compound  symmetry  method  remark  calculated bandgap energy [eV]  experiment
K3O4V  No. 121  HSE06  -  5.5  -
Tl4Al3Ge3O12Cl  P-43n  DD-r²SCANH with spin-orbit coupling  -  5.9  -
PSbTe3  No. 160  HSE06  -  0.4  -
Ta2TeSe  P-6m2  optB86b-vdW  -  0.0  -
Cl2Se3Sn4  No. 164  HSE06  -  0.5  -
BrPrTe  No. 129  r²SCAN+rVV10  4f levels left out  0.8  -
CsMoNbO6  No. 9  DD-r²SCANH with spin-orbit coupling  -  4.8  -
Al2Os3Th  No. 191  r²SCAN  -  0.0  -
AgBiPo2  R-3m  r²SCAN+rVV10  -  0.0  -
NaBiBr2F2  Pmma  PBE+D3  -  2.7  -
CsH3Se10Si4  No. 1  DD-r²SCANH with spin-orbit coupling  -  4.3  -
BaO6SrTi2  No. 8  r²SCANh  -  3.5  Ba0.5Sr0.5TiO3 (alloy, Pm-3m): optical gap 3.96 eV (film)
CuRb2S4Ta  No. 70  HSE06  -  3.4  -
Hg3AlOF7  P3m1  GW (G₀W₀@r²SCAN)  -  3.9  -
O2TeY2  No. 139  DD-r²SCANH with spin-orbit coupling  -  2.2  -
C15 LaNi2  -  r²SCAN+rVV10  -  0.0  LaNi2 (phase not stated): band gap 0 eV (a metal, no gap)
GaO6Sr2Ta  No. 87  DD-r²SCANH with spin-orbit coupling  -  6.6  -
AuCl6IRb2  No. 65  HSE06  -  1.3  -
SeSn  No. 186  HSE06+D3  -  0.0  SeSn (orthorhombic GeS type, Pnma): band gap 0.9 eV
Ba2BiLaO6  No. 12  HSE06  -  3.7  band gap 1.6 eV (optical absorption)
GeSnTe2  No. 8  HSE06  -  0.7  -
CuMgP  No. 62  r²SCAN+rVV10  -  0.2  -
InAl3Se4  R3m  HSE06  -  1.9  -
AlN4SbZn2  No. 82  HSE06  -  2.4  -